SevenNet-l3i5 (machine-learned potential) gives CeGa (space group Cmcm) (remark: doubtful: it relaxed to a cell whose proportions differ from the given one's by over 8%) a mean atomic volume of 25.2 Å³/atom.
PET-OMat-S (machine-learned potential) gives V4GaC2As (space group P-6m2) a minimum optical phonon frequency ω_min at the Γ point (imaginary modes negative) of 111.2 cm^-1.
PET-OMat-S (machine-learned potential) gives Fe3 Pt4 Si1 (space group I4/mmm) a compression modulus of 171 GPa.
DFT (PBEsol) predicts that Mg4 S1 Se6 Te1 Zn4 (space group Cm) has a mean atomic volume of 24.4 Å³/atom.
MACE-MPA-0+D3(BJ) (machine-learned potential) gives BiSbO4 (space group Cmc21) a minimum optical phonon frequency ω_min at the Γ point (imaginary modes negative) of 62.04 cm^-1.
r2SCAN meta-GGA gives Ag1 O6 Sr2 W1 (space group C2/m) a smallest first-neighbour distance of strontium of 2.451 Å and a distance from Sr to its farthest first-shell neighbor of 2.870 Å.
MACE-MPA-0 (machine-learned potential) predicts that lead(II) zirconate (PbZrO3) (space group R-3c) has a mean atomic volume of 14.6 Å³/atom. As measured, PbZrO3 (Pbam) has a volume of 14.27 Å³/atom (100 K, diffraction).
PET-OMat-S (machine-learned potential) gives Al4 Ni1 Rh2 (space group R-3m) a formation energy per atom of -0.81 eV atom⁻¹.
rev-vdW-DF2 gives Se3 Te1 Ti1 Zr1 (space group Cm) a formation energy per atom of -1.13 eV atom⁻¹.
TPSS predicts that perovskite potassium trifluoronickelate (space group Pm-3m) (biaxial ε∥ = +1.5%, (001) plane) has a largest local magnetic moment (spin contribution) of 1.615 μB. Experimentally, unstrained KNiF3 (perovskite, Pm-3m) has an ordered moment of 2.2 μB (for Ni).
DFT (PBEsol) gives C1 Nb3 Pb1 (space group Cmcm) a formation energy per atom of -0.27 eV atom⁻¹.
MACE-MPA-0 (machine-learned potential) gives Ge3 Y1 (space group I4/mmm) (remark: without LO-TO splitting) a top zone-centre optical mode of 170 cm^-1.
PET-OMAD-S+D3(BJ) (machine-learned potential) gives Br2 Cs1 H1 (space group I4/mcm) a mean atomic volume of 31.2 Å³/atom.
r2SCAN meta-GGA gives InGa2AlP2N2 (space group P2) (+2% uniaxial strain along [010]) a DOS within ~0.2 eV of EF of 0.061 states/eV per atom, an energy relative to the unstrained structure of 2.114 meV atom⁻¹ and a uniaxial tensile stress (negative in compression) of 2.063 GPa.
mBJ gives Ga3 In3 P2 Sb4 (space group Cm) (remark: doubtful: the gap is so narrow that the bands may be crossed or inverted) a computed minimum direct band gap of 0.106 eV.
r²SCAN+D3(BJ) predicts that SrHOF (space group P63mc) (remark: doubtful) has a hole effective mass (harmonic mean over directions) of 7.821 m_e.